Computed values

AgPdF₃ (silver palladium fluoride) (space group Pm3̄m)
functional: r2SCAN linear response
width of the magnon spectrum calculated by linear response: 406 meV
Curie-Weiss temperature from linear response: -1065 K
magnon velocity from linear response: 150.5 km/s

LaAc₃Fe₄O₁₂ (lanthanum actinium iron oxide) (space group Pmc2₁)
functional: r2SCAN linear response
width of the magnon spectrum calculated by linear response: 109 meV
Curie-Weiss temperature from linear response: -867 K
magnon velocity from linear response: 38.7 km/s

β-NaMnO₂
functional: r2SCAN linear response
width of the magnon spectrum calculated by linear response: 52 meV
Curie-Weiss temperature from linear response: -411 K
magnon velocity from linear response: 24.0 km/s

Li₂MnN₂ (lithium manganese nitride) (space group Ibam)
functional: r2SCAN linear response
width of the magnon spectrum calculated by linear response: 526 meV
Curie-Weiss temperature from linear response: -2089 K
magnon velocity from linear response: 200.1 km/s

KPdF₃ (potassium palladium fluoride) (space group I4/mcm)
functional: r2SCAN linear response
width of the magnon spectrum calculated by linear response: 328 meV
Curie-Weiss temperature from linear response: -917 K
magnon velocity from linear response: 132.2 km/s

chalcopyrite CuFeSe₂
functional: r2SCAN linear response
width of the magnon spectrum calculated by linear response: 132 meV
Curie-Weiss temperature from linear response: -996 K
magnon velocity from linear response: 54.8 km/s

Nd₂Cu₂O₅ (neodymium copper oxide) (space group Pbam)
functional: r2SCAN linear response
width of the magnon spectrum calculated by linear response: 382 meV
Curie-Weiss temperature from linear response: -231 K
magnon velocity from linear response: 137.0 km/s
mean-field T_N from linear-response exchange constants: 415 K

LiMnO2 (space group P21/c)
functional: r2SCAN linear response
width of the magnon spectrum calculated by linear response: 120 meV
Curie-Weiss temperature from linear response: 185 K
magnon velocity from linear response: 14.0 km/s

quadruple perovskite DyCu₃Fe₄O₁₂
functional: r2SCAN linear response
width of the magnon spectrum calculated by linear response: 100 meV
Curie-Weiss temperature from linear response: -872 K
magnon velocity from linear response: 31.2 km/s

hexagonal NiSe
functional: r2SCAN linear response
width of the magnon spectrum calculated by linear response: 330 meV
Curie-Weiss temperature from linear response: -566 K
magnon velocity from linear response: 110.7 km/s

BaSrCo₂O₅ (barium strontium cobalt oxide) (space group Pmmm)
functional: r2SCAN linear response
width of the magnon spectrum calculated by linear response: 162 meV
Curie-Weiss temperature from linear response: -954 K
magnon velocity from linear response: 67.5 km/s

LiFe₅S₈ (lithium iron sulfide) (space group R3̄m)
functional: r2SCAN linear response
width of the magnon spectrum calculated by linear response: 252 meV
Curie-Weiss temperature from linear response: -1692 K
mean-field Curie temperature from linear-response theory: 1377 K

CsFeTe2 (space group I-4m2)
functional: r2SCAN linear response
width of the magnon spectrum calculated by linear response: 132 meV
Curie-Weiss temperature from linear response: -1047 K
magnon velocity from linear response: 59.9 km/s
mean-field T_N from linear-response exchange constants: 1041 K

AcCuO₃ (actinium copper oxide) (space group Pm3̄m)
functional: r2SCAN linear response
width of the magnon spectrum calculated by linear response: 457 meV
Curie-Weiss temperature from linear response: -732 K
magnon velocity from linear response: 167.8 km/s
mean-field T_N from linear-response exchange constants: 739 K

Sr₂CuO₂Cl₂ (space group I4/mmm)
functional: r2SCAN linear response
width of the magnon spectrum calculated by linear response: 480 meV
Curie-Weiss temperature from linear response: -272 K
mean-field T_N from linear-response exchange constants: 410 K
experimental value: highest magnon energy = 310 meV

Li3Cu3O4 (space group Cmmm)
functional: r2SCAN linear response
width of the magnon spectrum calculated by linear response: 455 meV
Curie-Weiss temperature from linear response: -288 K
magnon velocity from linear response: 158.2 km/s

AgFePdF₆ (silver iron palladium fluoride) (space group Pmma)
functional: r2SCAN linear response
width of the magnon spectrum calculated by linear response: 336 meV
Curie-Weiss temperature from linear response: -521 K
magnon velocity from linear response: 39.3 km/s

Ca₂CuO₂Cl₂ (space group I4/mmm)
functional: r2SCAN linear response
width of the magnon spectrum calculated by linear response: 527 meV
Curie-Weiss temperature from linear response: -274 K
magnon velocity from linear response: 169.3 km/s
mean-field T_N from linear-response exchange constants: 462 K
experimental value: highest magnon energy = 320 meV (at 15 K, by resonant inelastic x-ray scattering, on a single crystal)

MgVCl4 (space group P2/m)
functional: r2SCAN linear response
width of the magnon spectrum calculated by linear response: 97 meV
Curie-Weiss temperature from linear response: -404 K
magnon velocity from linear response: 37.5 km/s